CaNi2O4 (space group P21/m, No. 11)
functional: DFT (r2SCAN)
rigidity modulus: 67 GPa
modulus of elasticity in tension: 175 GPa

15R-ZnS (space group R3m, No. 160)
functional: r2SCANh
calculated bandgap energy: 3.43 eV
experiment: ZnS (F-43m): band gap 3.72 eV (single crystal, 300 K)